rock-salt TlBr (Fm-3m) | r2SCAN | computed band gap 2.65 eV; vs experiment: TlBr (Pm-3m): band gap = 2.7 eV
PbTiO3 (#160), fixed BaTiO3 cell | HSE06 | computed band gap 3.81 eV
MoSn (#186) | PBE | computed band gap 0.00 eV
In2Al2GaN5 (#5) | HSE06@PBE | computed band gap 2.61 eV
NbWIr6 (P-6m2) | rSCAN | computed band gap 0.00 eV
Lu2CoIn3 (#194), uniaxial [0001] strain of +2.4% | PBEsol | computed band gap 0.00 eV
MgGeO3 (P4mm) | HSE06@PBE | computed band gap 3.07 eV; vs experiment: MgGeO3 (Pbca): optical gap = 5.68 eV (polycrystal, 295 K, diffuse reflectance)
GeBiSbS4, atomically thin sheet, biaxial strain ε∥ = +0.5% | HSE06@PBE | computed band gap 1.15 eV
InN (#216), -4.5% isotropic strain within the (001) plane | HSEsol | computed band gap 0.30 eV; vs experiment: unstrained InN (zincblende, F-43m): band gap = 0.61 eV (direct)
MgYGaSnN4 (#6) | PBE0 | computed band gap 2.73 eV
Mg2CrMoO8 (#38) | PBE+U | computed band gap 2.75 eV
Ta4WTi2C7 (Cm), -1.6% biaxial strain in the (001) plane | r2SCAN | computed band gap 0.00 eV